Crystal, Space group, Case, lab value, Method, Remark, Result
Cr3Si-type V3Ge, -, -1% uniaxial strain along [001], -, HSE12s, -, lowest optical phonon at the zone centre (negative if imaginary) 110.5 cm⁻¹
W2Al, P63/mmc, -, -, SevenNet-l3i5 (machine-learned potential), -, formation energy 0.18 eV per atom
AgAlSe2 (silver aluminium diselenide), P-4m2, -, AgAlSe2 (I-42d): volume = 23.83 Å³/atom (diffraction), DFT-PBEsol, -, volume 24.1 Å³ per atom
2H-ScCuO2, P63/mmc, +2.25% shear strain between [0001] and [11-20], -, DFT (r2SCAN), -, lowest optical phonon at the zone centre (negative if imaginary) 48.98 cm⁻¹
MgV2S6, C2/m, -, -, DFT (LDA), doubtful: it includes the strain energy of another functional's geometry, formation energy -0.77 eV per atom
LaAuZn2Sn, I4mm, -, -, vdW-DF-C09, -, formation energy -0.48 eV per atom
Ni2AuCu, P4/mmm, -, -, DFT-PBEsol, -, density of states within about 0.2 eV of the Fermi level 1.120 states/eV per atom; mean Fermi velocity 2.832 10⁵ m/s; spin polarisation near the Fermi level -53.05 %; shear modulus (Hill average) 69.77 GPa; Young's modulus (Hill average) 187.4 GPa; elastic constant C11 254.9 GPa
Zn3S2Te, P3m1, -, -, PET-MAD-S 1.6 (machine-learned potential), -, shear modulus (Hill average) 31.10 GPa; Young's modulus (Hill average) 80.11 GPa; elastic constant C11 110.2 GPa; elastic constant C12 40.71 GPa; elastic constant C13 35.59 GPa; elastic constant C33 122.5 GPa